Ti2RuCu (P4/mmm, No. 123); MACE-MPA-0 (machine-learned potential); enthalpy of formation: -0.39 eV atom⁻¹
Hf6CN5 (C2/m, No. 12); GGA-PBEsol; calculated energy band gap: 0.00 eV
Ga4PAs2Sb (R3m, No. 160), +2% biaxial strain in the (0001) plane; GGA-PBEsol; energy relative to the unstrained structure: 7.983 meV/atom; mean biaxial stress (tension positive): 2.742 GPa
InGaS2 (R3m, No. 160); r2SCAN+rVV10 (remark: doubtful: it includes the strain energy of another functional's geometry); enthalpy of formation: -0.74 eV atom⁻¹
HfNiGe (F-43m, No. 216); LAK; mean atomic volume: 16.9 Å3/atom
antifluorite magnesium stannide, at 1 GPa; GGA-PBEsol; minimum optical phonon frequency ω_min at the Γ point (imaginary modes negative): 198.2 cm⁻¹
zincblende zinc sulphide, at 1.5 GPa; GGA-PBEsol; mean atomic volume: 18.9 Å3/atom [expt.: ZnS (F-43m) at ambient pressure: volume = 19.78 Å³/atom (diffraction)]
rhombohedral trinickel disulfide, -3% biaxial strain in the (0001) plane; LDA (VWN); calculated energy band gap: 0.00 eV [expt.: unstrained Ni3S2 (R32): band gap = 0 eV (a metal, no gap)]
lithium nitrate (R3m, No. 160); PBE+D3(BJ); unit-cell parameter a: 4.981 angstrom; unit-cell edge length c: 7.893 angstrom; calculated density: 2.025 g/cc; avg. NN distance r_NN: 1.411 angstrom [expt.: LiNO3 (rhombohedral, R-3c): density = 2.33 g/cm³]
Pb2MgBr6 (P-3m1, No. 164); GGA-PBE; mean atomic volume: 31.9 Å3/atom
MgIn (Pm-3m, No. 221); r²SCAN; mean atomic volume: 22.7 Å3/atom [expt.: MgIn (P4/mmm): volume = 23.03 Å³/atom (diffraction)]
cubic SrNbO3, -0.5% biaxial strain in the (001) plane; WC (remark: doubtful); DOS near E_F (about ±0.2 eV): 0.235 states/eV per atom
Zr3TiN4 (I4/mmm, No. 139); GGA-PBEsol; calculated energy band gap: 0.00 eV
Mo6PtAl (Pm-3, No. 200), +2.25% uniaxial strain along [111], other dimensions held; GGA-PBEsol; avg. NN distance r_NN: 2.527 angstrom; shortest center-to-vertex distance in the Al coordination polyhedron: 2.761 angstrom; longest Al–neighbour distance in the first coordination sphere: 2.785 angstrom
Mn2ZnAl (P4/mmm, No. 123); GGA-PBEsol; unit-cell parameter a: 2.706 angstrom; unit-cell edge length c: 6.973 angstrom; calculated density: 6.575 g/cc; avg. NN distance r_NN: 2.588 angstrom; shortest center-to-vertex distance in the Mn coordination polyhedron: 2.588 angstrom; longest Mn–neighbour distance in the first coordination sphere: 2.706 angstrom
Ge3SiC2 (P3m1, No. 156), at 3 GPa; GGA-PBEsol; calculated energy band gap: 0.00 eV